First-principles data

Formula  Symmetry  System  experiment  Theory  Volume [Å³ per atom]
Mn2Rb3O4  C2  -  -  r2SCAN+rVV10  19
BiLu4O4I  Cmmm  -  -  optB86b-vdW  19
ScBaTlF6  F-43m  -  -  r2SCAN0  21
half-Heusler PtErSb  -  -  -  r2SCAN+rVV10  23
Mn5Ni2O12  P-1  -  -  DFT-PBE  10
Rh3Ce2Ge5  Ibam  -  -  DFT (r2SCAN)  18
MoRhF6  R-3  -  -  r2SCAN+U  13
Al2La2Si3  R-3m  -  -  DFT (r2SCAN)  24
Ir2CeB2C  I4/mmm  -  volume 12.79 Å³/atom (diffraction)  DFT (r2SCAN)  13
B5SeS4  C2/m  -  -  DFT (r2SCAN)  15
GaSrLiAs2  P2/m  -  -  DFT (r2SCAN)  23
EuKCl3  Cmcm  -  -  r2SCAN+rVV10  28
trichloroisocyanuric acid (C3O3N3Cl3)  Cm  -  -  r2SCAN+D4  16
Co3Mn2Sb2  R3m  -  -  DFT-PBE  15
AgCsCl3  I4/mcm  -  AgCsCl3 (I4/mmm): volume 28.23 Å³/atom (diffraction)  r2SCAN+rVV10  27
Mn2Rb9Sb2Cl7  I4/mmm  -  -  r2SCAN+rVV10  34
RhY4C2O  P63/mmc  -  -  DFT (r2SCAN)  17
NbBF8  Cmcm  -  -  DFT (r2SCAN)  14
CoCs2O3  Cm  -  -  r2SCAN+U  23
BiCs4O3I  P3m1  -  -  r2SCANh  35
Mn6CuZnC2  Fm-3m  -  -  DFT (r2SCAN)  12
MnFe2TiS4  P-42m  -  -  DFT (r2SCAN)  22
FeV2B4  Immm  no spin  -  DFT-PBE  8
beryllium tetraboride (BeB4)  Cmc21  -  -  DFT-PBE  7
Mn2LiNaO4  C2/m  -  -  r2SCAN+rVV10  10
thortveitite-type manganese pyrophosphate  -  -  volume 11.45 Å³/atom (diffraction)  r2SCAN+rVV10  11
PbTlF3  Pnma  -  -  r2SCAN+rVV10  18
Zn4Cd6Hg2Ba3  I4/mmm  -  -  DFT (r2SCAN)  26
Ti5SiSb2  I4/mcm  -  -  DFT (r2SCAN)  17
Tc2ThSi2  I4/mmm  -  -  DFT-PBE  18
L21 InZrAu2  -  -  volume 19.05 Å³/atom (diffraction)  DFT (r2SCAN)  19
CrAlLi2O4  C2/m  -  -  r2SCAN+U  8